First-principles data

Neutral Xe in an interstitial position (Xe$_{i}$) in KMgAgS$_{2}$ in #13 (40-atom cell) was studied in HSE06, where its calculated largest E$_{g}$ near the Fermi energy equals 3.303 eV and its calculated electronic gap between occupied and empty levels equals 3.303 eV.
An Al substitutional on Ge (Al$_{Ge}$) in NiIn$_{2}$GeO$_{6}$ in #146 (1 in 4) was studied in HISS, where its calculated largest E$_{g}$ near the Fermi energy equals 3.640 eV, its calculated electronic gap between occupied and empty levels equals 0.000 eV, its total spin moment per cell equals 7 μ_B and its maximum atom-resolved spin moment equals 1.770 μ_B.
Within r2SCAN+rVV10, a Br substitutional on I (Br$_{I}$) (4-fold site) in RbMnI$_{3}$ in #2 (1 in 18) is found to have a calculated largest E$_{g}$ near the Fermi energy of 3.161 eV and a calculated electronic gap between occupied and empty levels of 3.161 eV.
Experimentally, undoped TeO3 (VF3-type rhombohedral (phase I, beta-TeO3), R-3c) has a band gap of 3.25 eV (powder). Mn substituting for Te in TeO3 in R-3c (25% Mn) was studied in B3PW91, where its calculated largest E$_{g}$ near the Fermi energy equals 1.691 eV, its calculated electronic gap between occupied and empty levels equals 0.000 eV, its total spin moment per cell equals 1 μ_B and its maximum atom-resolved spin moment equals 2.605 μ_B.